At the DFT-r2SCAN level, Ca2PtIn6 (P-3m1) shows a volume of 24.8 Å3/atom.
In the lab, FeBr2 (P-3m1) shows a volume of 25.63 Å³/atom (293 K, diffraction). At the r2SCAN+U+rVV10 level, monoclinic ferrous bromide (FeBr2) (C2/m) shows a volume of 25.5 Å3/atom.
At the r2SCAN+rVV10 level, monoclinic NaAg2OsBr8 (P2/m) shows a volume of 27.2 Å3/atom.
At the DFT-r2SCAN level, Hf2Ru5GaSi2 (P4/mbm) shows a volume of 14.8 Å3/atom.
According to DFT-r2SCAN, tetragonal CaGeSe2 (P4/mmm) has a volume of 24.4 Å3/atom.
At the r2SCAN+rVV10 level, tetragonal CsKYb2P2 (P4mm) shows a volume of 31.9 Å3/atom.
At the DFT-r2SCAN level, Pb2OsO6 (P21/c) shows a volume of 15.6 Å3/atom.
According to DFT-r2SCAN, tetragonal La5Mg (P4/mmm) has a volume of 36.4 Å3/atom.